DFT results

formula, symmetry, case, theory, remark, result, experiment
Bi2ScSbS6, P1, uniaxial strain ε = +2.4% along [001], r²SCAN, -, cell parameter a 8.047 angstrom; lattice constant b 8.075 angstrom; cell parameter along the c axis 8.348 angstrom; crystallographic density D_x 4.822 g/cm3; ⟨d_NN⟩ 2.550 angstrom; shortest S nearest-neighbour distance 2.450 angstrom, -
InTl2CsCl6, R3, cell parameters taken from CsK2InCl6, HSE, -, ⟨d_NN⟩ 2.741 angstrom; mean bond length between the Tl site and its 6 nearest neighbours 3.236 angstrom, -
defect chalcopyrite CdGa2S4, I-4, -, HSE, -, atomic volume 23.1 Å³/atom, volume 22.37 Å³/atom (diffraction)
beta-Cu3Ti, -, uniaxial strain ε = -0.5% along [100], PET-OMAD-S (machine-learned potential), -, lowest optical phonon frequency at Γ (imaginary shown as negative) 108.9 cm^-1, -
Ca2SeTe, R-3m, -, r²SCAN, -, atomic volume 29.2 Å³/atom, -
Ga2Mn2YC, P4/mmm, -, GGA-PBEsol, -, incompressibility 160 GPa, -
BaSrPCl, P3m1, -, PET-OMAD-S+D3(BJ) (machine-learned potential), -, lowest optical phonon frequency at Γ (imaginary shown as negative) 76.44 cm^-1, -
Ag2ZnIn, Cmmm, -, GGA-PBEsol, -, E_form 0.02 eV atom⁻¹, -
VMgCaI6, P312, -, vdW-DF-cx, -, maximum atom-resolved spin moment 2.792 μB, -
La2Co4Bi3As, Amm2, -, MACE-MPA-0 (machine-learned potential), without LO-TO splitting, maximum zone-center phonon frequency (no LO-TO splitting) 273 cm^-1, -
YGe3, Cmcm, +2.4% biaxial strain in the (010) plane, HSE, without LO-TO splitting, maximum zone-center phonon frequency (no LO-TO splitting) 253 cm^-1, -
Sn2CdMgP4, I-4, -, r²SCAN, -, incompressibility 64 GPa, -
Sc2Te, P6_3mc, -, MACE-MPA-0 (machine-learned potential), -, G_VRH 24.64 GPa; Young's modulus (Voigt–Reuss–Hill average) 62.56 GPa; C11 71.11 GPa; C12 23.79 GPa; C13 34.58 GPa; C33 83.82 GPa, -
Sc2S3, C2/m, -, r2SCAN+D3(BJ)-ATM, -, computed E_gap 1.44 eV, Sc2S3 (Fddd): band gap 2.8 eV
Pb5Te3SSe, Cm, -, r²SCAN, doubtful, electron band mass 0.20 mₑ, -
alpha-V2Zn2O7, C2/c, +2% (001) biaxial strain, GGA-PBEsol, -, atomic volume 13.5 Å³/atom, unstrained V2Zn2O7 (C2/m): volume 12.71 Å³/atom (diffraction)
K4HClBr2, P2/m, +2.25% (001) biaxial strain, r²SCAN, -, E_strained − E_unstrained 2.402 meV atom⁻¹; mean biaxial stress (tension positive) 0.521 GPa, -
AgCu2PS4, Pmn21, +1.6% biaxial strain in the (001) plane, r²SCAN, -, maximum distance from P to its first-shell neighbors 2.095 angstrom; relative change in the (001) interplanar spacing -1.081 %, -
Zn2CdMgTe4, I-4, -, PET-MAD-S 1.6 (machine-learned potential), -, E_form -0.71 eV atom⁻¹, -
Ti2HfTe6, P-31m, -1% (0001) biaxial strain, HSE06+D3(BJ), -, density of states N(E) averaged over approximately E_F ± 0.2 eV 0.291 states/eV per atom; E_strained − E_unstrained 1.983 meV atom⁻¹; mean biaxial stress (tension positive) -1.114 GPa, -
CdSr2Sb2, Cmc2_1, uniaxial strain ε = +0.5% along [001], GGA-PBEsol, -, atomic volume 32.7 Å³/atom, -
CdMn4Nb, F-43m, cell parameters taken from NbMn4In, WC, -, density of states N(E) averaged over approximately E_F ± 0.2 eV 1.277 states/eV per atom; degree of spin polarisation around E_F -8.95 %; maximum atom-resolved spin moment 2.333 μB, -
NbRuAl, P-6m2, -, SCAN, -, density of states N(E) averaged over approximately E_F ± 0.2 eV 0.751 states/eV per atom; ⟨v_F⟩ 4.466 10⁵ m/s, -
InGaAlBN4, I-4, -, r²SCAN, -, "lowest optical phonon frequency at Γ (imaginary shown as negative) 194.1 cm^-1; one-third of the trace of the high-frequency dielectric tensor 5.609; n_avg (long-wavelength limit, mean over directions) 2.368; birefringence (n_e − n_o) 0.043", -
BiYOS2, Ima2, -, mBEEF, -, hole eff. mass (directional harmonic avg.) 0.659 mₑ, -
PdY3Mg3Si2, P-62m, -, r²SCAN, -, density of states N(E) averaged over approximately E_F ± 0.2 eV 0.332 states/eV per atom, -
CuSrGe3, I4mm, -, GGA-PBEsol, -, cell parameter a 4.428 angstrom; cell parameter along the c axis 9.942 angstrom; crystallographic density D_x 6.287 g/cm3; ⟨d_NN⟩ 2.610 angstrom, -
Ni2Y2Te, P-6m2, -, HSEsol+SOC, -, computed E_gap 0.00 eV, -
Cs6H4IBr, C2/m, -, r2SCAN+rVV10, -, computed E_gap 2.99 eV, -
Mo3NbW, R3m, -, MACE-MPA-0 (machine-learned potential), -, incompressibility 316 GPa, -
NiV5, Cmmm, -, DFT-LDA, -, atomic volume 12.2 Å³/atom, -
GaAl2N3, P-3m1, at 8 GPa, B3PW91, -, computed lowest direct bandgap 6.125 eV, "GaAl2N3 (alloy, P63mc): band gap 4.87 eV (film, optical transmittance and reflectance)"